## Zn₄SiGe₃O₁₂ (Cm), under biaxial strain of +3% in the (010) plane
r2SCANh results
calculated energy band gap: 4.28 eV

## Rh2CoAl3 (P4/mmm)
DFT (PBEsol) results
density of states within about 0.2 eV of the Fermi energy: 0.304 states/eV per atom
spin polarization near E_F: 14.28 %
Voigt–Reuss–Hill shear modulus: 115.5 GPa
Hill-averaged Young's modulus: 291.8 GPa
elastic constant C11: 330.5 GPa
elastic constant C12: 145.5 GPa

## Sn₂STe (Amm2)
DFT-LDA results
E_form: -0.33 eV/atom

## MgHg7O8 (Cm)
DFT (PBEsol) results
E_form: -0.55 eV/atom

## NbIr2Cu3Al2 (P3m1)
rSCAN results
calculated energy band gap: 0.00 eV

## CuNi (Pmma), on the lattice of CuPt
TM results
magnetic moment: 0.21 μ_B/atom

## C₆H₄Br₂O₂Se (Pc), under 2 GPa
HSE06+D3(BJ) results
volume per atom: 12.2 Å^3/atom
observed: C6H4Br2O2Se (Pc) at ambient pressure: volume 13.96 Å³/atom (120 K, diffraction)

## C₈H₃₂B₆CrO₂ (P2₁/c), under 6 GPa
r2SCAN+rVV10 results
remark: not the ground state; doubtful: the run may have ended in a false, metastable or unconverged electronic or spin state
crystal density: 1.475 g cm⁻³
smallest first-neighbour distance of chromium: 1.718 Å

## Cs₂CuBrCl₆ (I4/mmm), +1.5% [001]/[100] shear strain
CAM-B3LYP results
calculated energy band gap: 4.17 eV

## W-Au compound WAu₅ (P-62m), under biaxial strain of +2.4% in the (0001) plane
LAK results
reflectance R at λ = 589 nm: 46.10 %
index of refraction at 589 nm: 3.681
extinction coefficient κ (λ = 589 nm): 2.325
index of refraction at 193 nm: 1.270
extinction coefficient κ (λ = 193 nm): 2.071

## Y-Pt-Au compound Y₃Pt₂Au₃ (P-62m)
DFT (PBEsol) results
E_form: -0.99 eV/atom

## Ce-Ir-Al-Ga compound CeIrAl₄Ga₂ (P4/mmm), +6.75% [110]/[001] shear strain
r2SCAN+SOC results
density of states within about 0.2 eV of the Fermi energy: 0.852 states/eV per atom